DFT results

| Formula | Space group | Functional | Remark | Volume per atom [Å3/atom] | measured |
|---|---|---|---|---|---|
| γ-TiAl | - | EAM (force field) | - | 17 | - |
| Ni3Sn | Pmmn | MACE-MPA-0 (machine-learned potential) | - | 13 | Ni3Sn (Fm-3m): volume = 13.37 Å³/atom (diffraction) |
| ordered Si<sub>1.5</sub>Ge<sub>0.5</sub>CO<sub>2</sub> | C2 | r²SCAN+D3(BJ) | - | 11 | - |
| AgBiPCl | R3m | PBEsol+D3 | - | 22 | - |
| TiTaS<sub>2</sub> | Imm2 | PET-MAD-S 1.6 (machine-learned potential) | - | 15 | - |
| ordered Ga<sub>0.5</sub>Al<sub>1.5</sub>BN<sub>3</sub> | P31m | PBEsol | - | 9 | - |
| spinel Y<sub>2</sub>CdSe<sub>4</sub> | Fd-3m | PET-MAD-S 1.6 (machine-learned potential) | - | 29 | - |
| CsCl-type RbI | Pm-3m | SevenNet-0+D3(BJ) (machine-learned potential) | - | 42 | RbI (Fm-3m): volume = 49.21 Å³/atom (diffraction) |
| ordered Cd<sub>0.25</sub>Hg<sub>0.75</sub>Te | P-43m | PBEsol | - | 34 | - |
| LiSn<sub>2</sub>As<sub>2</sub> | C2/m | PET-MAD-S 1.6 (machine-learned potential) | - | 24 | - |
| In<sub>2</sub>AlNAs<sub>2</sub> | Imm2 | SevenNet-0 (machine-learned potential) | doubtful: it relaxed to a cell whose proportions differ from the given one's by over 8% | 22 | - |
| ordered W<sub>0.875</sub>Mo<sub>0.125</sub> | P-4m2 | GFN1-xTB (tight binding) | - | 18 | - |
| ZrGeTe<sub>4</sub> | Cmc2<sub>1</sub> | PBE | - | 32 | volume = 29.04 Å³/atom (150 K, diffraction) |
| hexagonal ZnTe | P6<sub>3</sub>mc | PET-MAD-S 1.6 (machine-learned potential) | - | 29 | volume = 27.59 Å³/atom (diffraction) |
| Y<sub>3</sub>CdAlS<sub>7</sub> | P6<sub>3</sub> | LDA | - | 20 | - |
| NbN | I4<sub>1</sub>md | PBEsol | - | 11 | NbN (Fm-3m): volume = 10.57 Å³/atom (diffraction) |
| YTaMo<sub>3</sub>W | R3m | MACE-MPA-0 (machine-learned potential) | - | 18 | - |
| MgZn2-type KAu<sub>2</sub> | - | CHGNet 0.3.0 (machine-learned potential) | - | 25 | volume = 22.34 Å³/atom (diffraction) |
| TiTaC<sub>2</sub> | R-3m | PBE | - | 11 | - |
| Cs<sub>8</sub>Mg<sub>4</sub>Sb<sub>3</sub>AsI<sub>4</sub> | P1 | LDA | - | 43 | - |
| LiPd2Cu | Fm-3m | PBEsol | - | 13 | - |
| HfTi<sub>2</sub>Nb<sub>2</sub>C<sub>2</sub>N<sub>3</sub> | Imm2 | r2SCAN | - | 11 | - |
| Zr<sub>2</sub>TiSe<sub>6</sub> | C2/m | r²SCAN+D3(BJ) | - | 24 | - |
| ordered Nb<sub>0.5</sub>Ta<sub>0.5</sub>Si | Amm2 | PBE | - | 16 | - |
| CdZn<sub>2</sub>SSe<sub>2</sub> | P3m1 | Stillinger-Weber (force field) | - | 23 | - |
| Ga<sub>3</sub>PAs<sub>2</sub> | Imm2 | PBEsol | - | 22 | - |
| CdSb | Pbca | r2SCAN | - | 29 | volume = 28.46 Å³/atom (diffraction) |
| Zn<sub>3</sub>STe<sub>2</sub> | C222 | Stillinger-Weber (force field) | - | 25 | - |
| wurtzite InN | P63mc | PET-OMAD-S (machine-learned potential) | - | 16 | volume = 15.39 Å³/atom (diffraction) |
| CsI | Fm-3m | PBE+D4 | - | 58 | CsI (Pm-3m): volume = 47.62 Å³/atom (diffraction) |
| ordered InP<sub>0.5</sub>As<sub>0.5</sub> | P3m1 | PBEsol | - | 27 | - |
| ordered Ge<sub>0.375</sub>Si<sub>0.625</sub> | Amm2 | PBEsol | - | 21 | - |